{"compound": "CdAsP", "space_group": "C2", "method": "r²SCAN", "volume [Å³ per atom]": 21}
{"compound": "TaW4Co4", "space_group": "I4/mmm", "method": "r²SCAN", "density [g/cm³]": 15.71, "mean distance to the nearest neighbour [Å]": 2.568, "lattice constant a [Å]": 8.364, "lattice constant c [Å]": 3.481, "mean distance from the Co site to its 8 nearest neighbours [Å]": 2.592}
{"compound": "Fe4Ni2ZnGa", "space_group": "P-4m2", "method": "PBEsol", "density of states within about 0.2 eV of the Fermi level [states/eV per atom]": 0.560, "spin polarisation near the Fermi level [%]": -11.08, "largest spin moment on one atom [μB]": 2.555}
{"compound": "AlGa3Te3Se", "space_group": "Cm", "system": "-1% biaxial strain in the (001) plane", "method": "r2SCAN+D3(BJ)", "energy relative to the unstrained cell [meV/atom]": 2.048, "mean in-plane stress, positive in tension [GPa]": -1.082}
{"compound": "FeC6Ge2N6", "space_group": "P-3", "method": "r2SCAN+rVV10", "remark": "doubtful: the cell's symmetry or starting geometry may have kept it from a lower structure", "calculated band gap [eV]": 4.0}
{"compound": "Hf3Ga5", "space_group": "Pmmm", "method": "r²SCAN", "density of states within about 0.2 eV of the Fermi level [states/eV per atom]": 0.428}
{"compound": "copper metavanadate", "space_group": "P-1", "system": "-2.4% biaxial strain in the (001) plane", "method": "N12-SX", "largest spin moment on one atom [μB]": 0.748, "measured": "CuV2O6 (P-1): ordered moment = 0.72 μB (for Cu, assuming one of two possible magnetic structures, extrapolated to 0 K, by neutron diffraction, on a powder)"}
{"compound": "HfZrAg8", "space_group": "C2/m", "system": "+3.6% uniaxial strain along [100]", "method": "HSE06", "remark": "doubtful", "energy relative to the unstrained cell [meV/atom]": 3.796}
{"compound": "Mn6SSe4Te", "space_group": "P3m1", "method": "MACE-MPA-0 (machine-learned potential)", "remark": "without LO-TO splitting", "highest zone-center phonon frequency [cm⁻¹]": 261}
{"compound": "magnesium metasilicate post-perovskite", "system": "+1.2% uniaxial strain along [100]", "method": "HSE06", "calculated band gap [eV]": 6.9, "measured": "unstrained MgSiO3 (enstatite, Pbca): band gap = 8.8 eV (300 K, normal-incidence specular reflectance)"}
{"compound": "MgCd3O4", "space_group": "Cmmm", "system": "Immm order", "method": "SevenNet-0 (machine-learned potential)", "volume [Å³ per atom]": 13}
{"compound": "CuAlSSe", "space_group": "I212121", "method": "HSE06", "lattice constant a [Å]": 5.463, "lattice constant b [Å]": 5.494, "lattice constant c [Å]": 10.75, "density [g/cm³]": 4.149, "mean distance to the nearest neighbour [Å]": 2.317, "shortest distance from Cu to its first shell of neighbours [Å]": 2.334}
{"compound": "Sb4Ta2O11", "space_group": "P-1", "system": "+1.5% biaxial strain in the (001) plane", "method": "r2SCANh", "calculated smallest direct gap [eV]": 3.752}
{"compound": "C2N2Te", "space_group": "Cmce", "method": "PET-OMAD-S+D3(BJ) (machine-learned potential)", "volume [Å³ per atom]": 20}
{"compound": "Au7Pt", "space_group": "I4/mmm", "method": "BEEF-vdW", "density of states within about 0.2 eV of the Fermi level [states/eV per atom]": 0.317}
{"compound": "InSc3N4", "space_group": "Imm2", "method": "PBEsol", "calculated band gap [eV]": 1.4}
{"compound": "Li7Sn", "space_group": "P-1", "system": "on the lattice of Li7Al", "method": "PBEsol", "elastic Debye temperature [K]": 293.3}
{"compound": "Sr2Ni2SnSi3", "space_group": "Cm", "system": "+1.5% uniaxial strain along [100], other dimensions held", "method": "vdW-DF-C09", "density of states within about 0.4 eV of the Fermi level [states/eV per atom]": 0.465}
{"compound": "CdI2-type SiS2", "space_group": "P-3m1", "method": "mBEEF", "median energy of the optical transitions [eV]": 7.184}
{"compound": "Fe14AlPb", "space_group": "Cmmm", "method": "HSE12", "net magnetic moment [μB per atom]": 2.5}
{"compound": "C10H4F3NO2S", "space_group": "P21/c", "system": "at 6 GPa", "method": "rVV10", "remark": "doubtful", "mean electron effective mass [electron masses]": 7.58}
{"compound": "beta-quartz silicon dioxide", "system": "-1.2% uniaxial strain along [0001]", "method": "Vashishta (force field)", "volume [Å³ per atom]": 13, "measured": "unstrained SiO2 (P6222): volume = 13.23 Å³/atom (diffraction)"}
{"compound": "InGaAl5As7", "space_group": "R3m", "method": "PET-OMAD-S (machine-learned potential)", "volume [Å³ per atom]": 24}
{"compound": "wolframite-type nickel molybdate", "system": "at 5 GPa", "method": "HSE06", "lattice constant a [Å]": 4.557, "lattice constant b [Å]": 5.629, "lattice constant c [Å]": 4.820, "density [g/cm³]": 5.874, "mean distance to the nearest neighbour [Å]": 1.842, "shortest distance from Mo to its first shell of neighbours [Å]": 1.768}
{"compound": "Mg4SnS3Te2", "space_group": "R3m", "method": "rev-vdW-DF2", "formation energy [eV per atom]": -1.1}
{"compound": "Sn5Pb4Si3", "space_group": "P3m1", "system": "+3% biaxial strain in the (11-20) plane", "method": "r²SCAN", "lattice constant a [Å]": 4.591, "lattice constant c [Å]": 23.22, "density [g/cm³]": 6.051, "mean distance to the nearest neighbour [Å]": 2.751, "shortest distance from Pb to its first shell of neighbours [Å]": 2.754, "longest distance from Pb to its first shell of neighbours [Å]": 3.104}
{"compound": "InGa3PSb3", "space_group": "Amm2", "system": "+3% biaxial strain in the (100) plane", "method": "rSCAN", "energy relative to the unstrained cell [meV/atom]": 17.06, "mean in-plane stress, positive in tension [GPa]": 3.196}
{"compound": "La3In3Se2S4", "space_group": "P1", "method": "PBEsol", "bulk modulus [GPa]": 24}
{"compound": "half-Heusler ZrPdPb", "space_group": "F-43m", "method": "EAM (force field)", "remark": "without LO-TO splitting", "highest zone-center phonon frequency [cm⁻¹]": 140}
{"compound": "Fe14CoCd", "space_group": "Cmmm", "method": "PBEsol+DMFT", "largest lasting moment of a d shell in the paramagnet [μB]": 2.109, "largest instantaneous moment of a d shell [μB]": 2.499}
{"compound": "barium orthosilicate", "space_group": "P21/m", "method": "HSE06", "lattice constant a [Å]": 5.838, "lattice constant b [Å]": 5.724, "lattice constant c [Å]": 7.781, "density [g/cm³]": 4.812, "mean distance to the nearest neighbour [Å]": 1.924, "β of the conventional cell [°]": 103.3, "measured": "Ba2SiO4 (Pnma): density = 5.4 g/cm³"}
{"compound": "VMoF6", "space_group": "R-3", "method": "WC", "net magnetic moment [μB per atom]": 0.6}